Calculated properties

## Ti2AgAu5 [Cmmm]
DFT (PBEsol) results
V/N: 16.5 Å³ per atom

## Ag2CuAsTe4 [I-4], +1% biaxial strain in the (110) plane
PET-OMAD-S (machine-learned potential) results
V/N: 29.2 Å³ per atom

## V7Cr [I4/mmm]
r2SCAN meta-GGA results
V/N: 13.0 Å³ per atom

## In2Al3N5 [R3m], +2% isotropic strain within the (0001) plane
SevenNet-0+D3(BJ) (machine-learned potential) results
V/N: 12.9 Å³ per atom

## CeCoGe3 [I4mm], uniaxial [100] strain of +1%
DFT (PBEsol) results
V/N: 17.5 Å³ per atom
experiment: unstrained CeCoGe3 (I4mm): volume = 18.34 Å³/atom (diffraction)

## NaSrInF6 [P312], external pressure of 10 GPa
MACE-MPA-0 (machine-learned potential) results
V/N: 14.1 Å³ per atom

## MoRu3Si2 [P4/mmm]
rSCAN results
V/N: 13.1 Å³ per atom

## RuCo2Ag [P3m1], external pressure of 6 GPa
DFT (PBEsol) results
V/N: 12.5 Å³ per atom

## Sn2Si3 [C2/m]
r2SCAN meta-GGA results
V/N: 25.4 Å³ per atom

## TiGaB [P-6m2]
HISS results
V/N: 11.9 Å³ per atom

## SnGeSSe [R3m]
DFT (PBEsol) results
remark: doubtful: it relaxed to a cell whose proportions differ from the given one's by over 8%
V/N: 22.7 Å³ per atom

## Sc2O [P-3m1]
SevenNet-l3i5 (machine-learned potential) results
V/N: 15.1 Å³ per atom

## A15 W3Si
r2SCAN meta-GGA results
V/N: 14.8 Å³ per atom

## Sn2Si [Imma]
r2SCAN meta-GGA results
V/N: 29.4 Å³ per atom

## Cs3P [P6/mmm]
PET-OMat-S (machine-learned potential) results
V/N: 65.5 Å³ per atom

## methane [C2/c], external pressure of 6 GPa
CHGNet 0.3.0+D3(BJ) (machine-learned potential) results
V/N: 5.4 Å³ per atom

## calcium chloride [P4_2/mnm]
HSE06 hybrid DFT results
V/N: 28.9 Å³ per atom
experiment: CaCl2 (Pnnm): volume = 28.09 Å³/atom (diffraction)

## BaPb3Sb2O [I4mm]
r2SCAN0+SOC results
V/N: 29.9 Å³ per atom

## Cu2ZnGeTe4 [I-4], +1% uniaxial strain along [100]
r2SCAN meta-GGA results
V/N: 27.3 Å³ per atom

## Ta2Nb2Pt [Cm], +1.2% uniaxial strain along [010]
HISS results
V/N: 17.3 Å³ per atom

## CsRb2Au3As2 [R-3m]
PET-OMAD-S+D3(BJ) (machine-learned potential) results
V/N: 27.2 Å³ per atom

## MgIr3 [Imm2]
r2SCAN meta-GGA results
V/N: 14.4 Å³ per atom

## N2Te3O [Cc]
r2SCAN+D3(BJ) results
V/N: 20.1 Å³ per atom

## YSc2Ga2N5 [R-3m]
DFT (PBEsol) results
V/N: 11.1 Å³ per atom

## InBiO2 [C2/m]
r2SCAN meta-GGA results
V/N: 16.8 Å³ per atom

## KNaS [Pnma]
DFT (PBEsol) results
V/N: 33.4 Å³ per atom

## CSi3 [C2/m]
r2SCAN+rVV10 results
V/N: 15.0 Å³ per atom

## Y3Ag2AuCu3In3 [Imm2]
HSE06 hybrid DFT results
V/N: 19.9 Å³ per atom

## ScCo2Ag [P4/mmm]
SCAN+rVV10 results
remark: doubtful: it relaxed to a cell whose proportions differ from the given one's by over 8%
V/N: 14.6 Å³ per atom

## tungsten trioxide [P2_1/c]
HSE06 hybrid DFT results
remark: doubtful
V/N: 13.8 Å³ per atom
experiment: WO3 (P4/nmm): volume = 13.83 Å³/atom (diffraction)

## CsK2Br3 [Immm]
MACE-MPA-0 (machine-learned potential) results
V/N: 42.0 Å³ per atom

## SrNbNO2 [I4cm]
PET-OMAD-S (machine-learned potential) results
V/N: 13.1 Å³ per atom